DFT results

rock salt barium monotelluride / r2SCAN / reciprocal of the direction-averaged inverse hole effective mass: 0.431 m_0
zinc blende ZnSe / PBEsol+D3(BJ) / computed minimum direct band gap: 1.133 eV; vs experiment: band gap 2.8 eV (0 K)
InAlN2 [P3m1] / PET-OMAD-S (machine-learned potential) / atomic volume: 12.9 Å³ per atom
Si2CSn [Fmm2, orthorhombic] / rev-vdW-DF2 / min. optical phonon freq. at Γ (imag. as negative): 138.6 cm^-1
Mg2TeSe [Cm, monoclinic] / PBEsol / static εr: 7.8
Lu (lutecium) [P63/mmc, hexagonal], -2% uniaxial strain along [0001] / PBEsol / room-temperature resistivity: 34.7 μΩ cm; vs experiment: unstrained Lu (hcp, P63/mmc): resistivity 58.2 μΩ cm (298 K)
TaHfC2 [P4/mmm] / PBEsol / min. optical phonon freq. at Γ (imag. as negative): 162.7 cm^-1 / phonon-limited in-plane resistivity ρab at 300 K: 16.38 μΩ cm / phonon-induced electrical resistivity in the c direction at 300 K: 12.69 μΩ cm / electron-phonon coupling strength λ: 0.552 / 300 K electron mean free path: 6.977 nm
CuPd [Pm-3m, cubic], on the lattice of BePd / optB86b-vdW (remark: doubtful) / density of states N(E) averaged over approximately EF ± 0.2 eV: 0.632 states/eV per atom
Bi2O2Se (bismuth oxyselenide) [I4/mmm, tetragonal], +2.25% biaxial strain in the (001) plane / PBE / computed minimum direct band gap: 1.193 eV
NbMo2CN2 [P-6m2, hexagonal] / PBE / density of states N(E) averaged over approximately EF ± 0.2 eV: 0.306 states/eV per atom
Ba (barium metal) [Im-3m, cubic], at 1.5 GPa / PET-OMAD-S (machine-learned potential) / longitudinal sound velocity vl (polycrystalline): 1.837 km/s / polycrystalline transverse sound velocity: 0.580 km/s / Debye temperature (elastic): 53.36 K; vs experiment: Ba (Im-3m) at ambient pressure: transverse speed of sound 1.28 km/s, Debye temperature 110 K (compiled low-temperature limit); Ba (bcc, Im-3m) at ambient pressure: longitudinal speed of sound 2080 m/s (293 K)
B2AsSb [P-4m2, tetragonal], +3.6% biaxial strain in the (001) plane, other dimensions held / PET-MAD-S 1.6 (machine-learned potential) / strain energy per atom: 33.45 meV per atom / direction-averaged in-plane stress σip (positive for tension): 8.732 GPa
B2 MgLa, +2% uniaxial strain along [001] / r2SCAN (remark: without LO-TO splitting) / highest phonon wavenumber at q = 0 (without LO–TO splitting): 199 cm^-1
cubic boron monoarsenide [F-43m, cubic], -2.25% uniaxial strain along [110], other dimensions held / PBEsol / computed minimum direct band gap: 2.923 eV; vs experiment: unstrained BAs (zinc blende, F-43m): smallest direct gap 4.12 eV (300 K, spectroscopic ellipsometry)
Au2CuIn [P3m1, trigonal] / LDA (remark: doubtful) / density of states N(E) averaged over approximately EF ± 0.2 eV: 0.241 states/eV per atom
zinc blende cadmium(II) telluride / PBEsol / VRH shear modulus G: 14.08 GPa / VRH Young's modulus: 37.98 GPa / stiffness matrix element C11: 53.17 GPa / stiffness matrix element C12: 36.12 GPa / stiffness matrix element C44: 19.71 GPa; vs experiment: shear modulus 14.2 GPa, Young's modulus 36.5 GPa (polycrystal, 298 K, hot-pressed Irtran), C11 53.8 GPa (single crystal, 300 K), C12 36.5 GPa (zinc blende), C44 20.2 GPa (300 K)
WC-type hafnium monosulfide [P-6m2, hexagonal] / revTPSS / density of states N(E) averaged over approximately EF ± 0.2 eV: 0.066 states/eV per atom
rutile-type ruthenium oxide / PBE / atomic volume: 10.7 Å³ per atom; vs experiment: volume 10.45 Å³/atom (diffraction)
D022 vanadium trialuminide [I4/mmm, tetragonal], at 3 GPa / PBE (remark: doubtful) / density of states N(E) averaged over approximately EF ± 0.2 eV: 0.193 states/eV per atom
ScInN2 [P-4m2, tetragonal], -1% biaxial strain in the (001) plane / PBEsol / computed minimum direct band gap: 1.920 eV
LiZnP (lithium zinc phosphide) [F-43m, cubic] / HSE06 / computed band gap: 1.87 eV; vs experiment: band gap 2.12 eV (95 K)
Si2As2O [Cmc21] / PET-OMAD-S (machine-learned potential) / incompressibility: 32 GPa
TaVMoP3 [P3m1, trigonal] / PET-OMat-S (machine-learned potential) / atomic volume: 14.6 Å³ per atom
rock salt silver(I) bromide, at 2 GPa / GFN1-xTB (tight binding) / atomic volume: 24.3 Å³ per atom; vs experiment: AgBr (Fm-3m) at ambient pressure: volume 24.04 Å³/atom (diffraction)
T2-MgAl2C2 [P-3m1, trigonal] / PBEsol on HSE06 bands + SOC / one-third of the trace of the electron mobility tensor at 300 K: 226.3 cm2/V·s / electron mobility (⊥ c, 300 K): 232.9 cm2/V·s / electron mobility μe in the c direction at 300 K: 212.9 cm2/V·s / directionally averaged hole mobility at 300 K: 55.17 cm2/V·s / μh,ab (300 K): 21.25 cm2/V·s / hole mobility parallel to c at T = 300 K: 123.0 cm2/V·s
WGeSi [P4/nmm, tetragonal] / r2SCAN / basal-plane ρλ: 56.19 10⁻¹⁶ Ω m² / c-axis resistivity scaling figure of merit (ρ0λ): 41.40 10⁻¹⁶ Ω m² / Poisson's ratio (Hill): 0.165 / longitudinal sound velocity vl (polycrystalline): 6.358 km/s / polycrystalline transverse sound velocity: 4.027 km/s / Debye temperature (elastic): 544.0 K
NaLi2Rh3O6 [C2/m, monoclinic] / PBEsol / calculated density: 6.208 g cm⁻³ / mean nearest-neighbour distance: 2.078 Å / length of lattice vector a: 5.334 Å / b-axis lattice constant: 9.223 Å / cell parameter along the c axis: 5.125 Å / ∠(a, c) of the conventional cell: 110.5 degrees
LaZn [Pm-3m, cubic] / r2SCAN / density of states N(E) averaged over approximately EF ± 0.2 eV: 1.005 states/eV per atom / average band velocity magnitude at EF: 4.067 10⁵ m/s
BaSrCl4 [P4/mmm, tetragonal] / PET-OMAD-S (machine-learned potential) / polycrystalline transverse sound velocity: 1.848 km/s / Debye temperature (elastic): 200.1 K
TiAu [P4/nmm, tetragonal], on the lattice of TiCu / PBEsol / basal-plane ρλ: 9.886 10⁻¹⁶ Ω m² / c-axis resistivity scaling figure of merit (ρ0λ): 21.27 10⁻¹⁶ Ω m²
B1 lanthanum monophosphide / PBEsol / atomic volume: 26.7 Å³ per atom; vs experiment: volume 27.18 Å³/atom (diffraction)
rock salt scandium mononitride, +0.8% uniaxial strain along [110] / PW91 / atomic volume: 11.5 Å³ per atom; vs experiment: unstrained ScN (Fm-3m): volume 11.39 Å³/atom (diffraction)